MoWS2Te2 in P-6m2 by PBE+D3(BJ) (remark: without LO-TO splitting) -> ω_max(Γ) 404 1/cm
Ta2WC3 in C2/m by PET-OMAD-S (machine-learned potential) (remark: without LO-TO splitting) -> ω_max(Γ) 714 1/cm
FeSi-type osmium monosilicide in P2_13 by MACE-MPA-0 (machine-learned potential) (remark: without LO-TO splitting) -> ω_max(Γ) 447 1/cm
BiSbSe3, ultrathin sheet, +4.8% biaxial strain in its plane by GGA-PBEsol (remark: without LO-TO splitting) -> ω_max(Γ) 173 1/cm
GaAl2As3 in P3m1, on the lattice of GaAl2P3 by MACE-MPA-0 (machine-learned potential) (remark: without LO-TO splitting) -> ω_max(Γ) 388 1/cm
2H-silver indium oxide in P6_3/mmc, -3% biaxial strain in the (0001) plane, other dimensions held by GGA-PBE (remark: without LO-TO splitting) -> ω_max(Γ) 646 1/cm [measured: unstrained AgInO2 (3-layer polytype, R-3m): highest zone-centre phonon 614 cm⁻¹ (powder, Raman)]
orthorhombic potassium metaniobate by SevenNet-l3i5 (machine-learned potential) (remark: without LO-TO splitting) -> ω_max(Γ) 601 1/cm [measured: highest zone-centre phonon 600 cm⁻¹ (orthorhombic perovskite, ceramic, 300 K, Raman)]
TaAs in I41md by r²SCAN (remark: without LO-TO splitting) -> ω_max(Γ) 258 1/cm [measured: highest zone-centre phonon 261 cm⁻¹ (at room temperature, by polarised Raman scattering, on a single crystal)]
Ag2CuSn in Pm by MACE-MPA-0 (machine-learned potential) (remark: without LO-TO splitting) -> ω_max(Γ) 152 1/cm
ZrN in P63/mmc, +1% uniaxial strain along [0001], other dimensions held by SevenNet-l3i5 (machine-learned potential) (remark: without LO-TO splitting) -> ω_max(Γ) 720 1/cm
LaAl2ScO6 in P3m1 by MACE-MPA-0 (machine-learned potential) (remark: without LO-TO splitting) -> ω_max(Γ) 697 1/cm
ScInGa2N4 in Pm, +4.5% uniaxial strain along [100], other dimensions held by GGA-PBE (remark: without LO-TO splitting) -> ω_max(Γ) 604 1/cm
GeSi3 in P3m1, -1.2% biaxial strain in the (0001) plane by PET-OMat-S (machine-learned potential) (remark: without LO-TO splitting) -> ω_max(Γ) 496 1/cm [measured: Si0.75Ge0.25 (diamond-type random alloy, Fd-3m): highest zone-centre phonon 502 cm⁻¹ (film, 300 K, Raman scattering)]
AgAl in P-6m2 by GGA-PBEsol (remark: without LO-TO splitting) -> ω_max(Γ) 264 1/cm
RbLaTi2S6 in P4/mmm by SevenNet-l3i5 (machine-learned potential) (remark: without LO-TO splitting) -> ω_max(Γ) 419 1/cm
SrZnSn2O6 in P4/mmm by rigid-ion Morse (force field) (remark: without LO-TO splitting) -> ω_max(Γ) 792 1/cm